Simulation summary

In experiments on InF3 (R-3c) at ambient pressure, the volume is 15.19 Å³/atom (diffraction). We ran DFT-LDA on InF3 (R-3c) (at 12 GPa) and found that its cell volume per atom is 11 A^3/atom.
In experiments on unstrained CdZnSe2 (alloy, F-43m), the band gap is 2.1 eV (experimental value quoted from Adachi's 2009 compilation). We ran DFT (PBEsol) on CdZnSe2 (P-4m2) (+3% biaxial strain in the (001) plane) and found that its calculated minimum direct band gap is 0.720 eV.
When VMoN₂ (P-6m2) (+1% (0001) biaxial strain) is calculated with DFT-LDA, the cell volume per atom is 9 A^3/atom.
When La₂GaAl₂As (Imm2) (+0.8% (001) biaxial strain) is calculated with DFT (PBE), the energy relative to the unstrained structure is 1.142 meV/atom and the average in-plane stress (tensile positive) is 0.870 GPa.
When YScSi2O7 (C2) (+2% biaxial strain in the (010) plane) is calculated with PBE0, the calculated electronic band gap is 7.4 eV.
When LiCrSSe (R3m) is calculated with PET-OMat-S (machine-learned potential), the E_f is -0.9 eV/atom.
When V₃GeS₄O (P-6m2) is calculated with CHGNet 0.3.0 (machine-learned potential), the compression modulus is 84 GPa.
We ran DFT (PBEsol) on BaIn₂HfO₆ (P4/mmm) and found that its hole effective mass (harmonic mean over directions) is 0.671 m_0.